DFT results

Calculations on a (010)-oriented In₂BrI surface (space group No. 38) (9.3-Å-thick slab) with DFT-PBEsol yield an average distance from each atom to its closest neighbor of 3.029 Å, a slab thickness d between the centres of the outermost atoms of 7.579 Å and a minimum distance between any two atoms of 2.849 Å. With SevenNet-0 (machine-learned potential), we obtain for CaMgTe₄ (space group No. 14) a formation energy of -0.80 eV/atom. With rVV10, we obtain for a Li-for-Zn substitution (LiZn) (site 2 of 5) in Zn₅S₄Se (space group No. 160) (Li doping level: 5%) (remark: doubtful: the moment doesn't fit the electron count, so bands are partly filled on this k-mesh) a net spin magnetization integrated over the cell of 0.555 μB and a maximum local spin moment of 0.084 μB. With HSE06@PBE, we obtain for a free-standing 2D crystal of WMoSe₄ (space group No. 51) (thickness of 2 layers) an electron affinity of 3.58 eV. Calculations on a (100)-oriented IrCu₅ surface (space group No. 12) (12.5-Å-thick slab) with PET-OMat-S (machine-learned potential) yield a γ_surf of 1.62 J m⁻². Calculations on TaNbW₂S₂O₆ (space group No. 8) with DFT-PBE yield a formation energy of -1.72 eV/atom. With DFT-PBE, we obtain for CeRuPO (space group No. 129) a density of electronic states g(E) within roughly 0.2 eV on either side of the Fermi level of 0.270 states/eV per atom, a spin polarisation of the electronic states near the Fermi level of -4.02 % and a maximum local spin moment of 1.014 μB. Calculations on a (112̄0)-oriented MgCdTe₂ surface (space group No. 160) (9.3-Å-thick slab) with LAK yield a calculated E_g of 2.41 eV. Calculations on a neutral Al vacancy (6-fold site) in θ-Al2O3 (space group C2/m) (30-atom cell) with r2SCAN+D3(BJ)-ATM yield a net spin magnetization integrated over the cell of 3 μB and a maximum local spin moment of 0.523 μB. Calculations on a (010)-oriented HfSnO₄ surface (space group No. 30) (9.8-Å-thick slab) with vdW-DF-C09 yield an electron affinity of 5.26 eV. With DFT-PBEsol, we obtain for HfZrO4 (space group P21/m) a formation energy of -3.73 eV/atom. Calculations on a Cu-for-Pd substitution (CuPd) in PdNiAuAg (space group No. 8) (Cu doping level: 25%) with DFT (LDA) yield a net spin magnetization integrated over the cell of 0.487 μB and a maximum local spin moment of 0.134 μB. Calculations on a free-standing 2D crystal of Al₄Te₂SeS with GLLB-SC yield a directional harmonic mean hole mass ⟨1/m_h*⟩⁻¹ of 0.240 mₑ. Calculations on the (110) surface of rock-salt NaBr (space group Fm-3m) (16.7 Å film) with DFT-PBE yield an electron affinity of 2.24 eV. In the lab, NaBr (Fm-3m) shows an electron affinity of 0.4 eV (experimental parameter quoted from the review by Poole et al.). With DFT-PBEsol, we obtain for a (110)-oriented TiVSi₄ surface (space group No. 22) (8.1-Å-thick slab) (remark: doubtful: it includes the strain energy of another functional's geometry) a γ_surf of 2.59 J m⁻². With DFT-PBE, we obtain for a neutral vacant O site (VO) (site 3 of 3) in Mg₄MnO₅ (space group No. 166) (40 atoms per supercell) a net spin magnetization integrated over the cell of 20 μB and a maximum local spin moment of 4.433 μB. With DFT-r2SCAN, we obtain for a F-for-O substitution (FO) (site 2 of 3) in Pb₂ZrTiO₆ (lead zirconate titanate 50/50) (space group No. 107) (F doping level: 8.33%) a net spin magnetization integrated over the cell of 0.957 μB and a maximum local spin moment of 0.532 μB. With DFT-PBEsol, we obtain for a (010)-oriented TaW surface (space group No. 67) (4.6-Å-thick slab) a γ_surf of 3.10 J m⁻². With DFT-PBEsol, we obtain for a (100)-oriented NaSn₂ surface (space group No. 69) (7.0-Å-thick slab) a γ_surf of 0.36 J m⁻². With PBE+D3, we obtain for a (101̄1)-oriented AgAl surface (space group No. 166) (10.2-Å-thick slab) (remark: doubtful: it includes the strain energy of another functional's geometry) a γ_surf of 1.26 J m⁻². Calculations on YTiO₃ (space group No. 161) with optB88-vdW yield a density of electronic states g(E) within roughly 0.4 eV on either side of the Fermi level of 0.423 states/eV per atom and a maximum local spin moment of 0.822 μB. Experimentally, YTiO3 (Pnma) has an ordered moment of 0.77 μB (powder, for Ti, low temperature, neutron diffraction). With DFT-r2SCAN, we obtain for the (110) surface of Si2N2O (space group Cmc21) (18.8 Å film) a calculated direct band gap of 4.534 eV. Calculations on the (10-10) surface of Hf2ZrC3 (space group P-3m1) (8.6 Å film) with DFT-PBE yield a density of electronic states g(E) within roughly 0.2 eV on either side of the Fermi level of 0.655 states/eV per atom. Calculations on a (100)-oriented Co₂GeSi surface (space group No. 4) (8.9-Å-thick slab) with DFT-PBEsol yield an average distance from each atom to its closest neighbor of 2.311 Å, a slab thickness d between the centres of the outermost atoms of 7.654 Å and a minimum distance between any two atoms of 2.261 Å.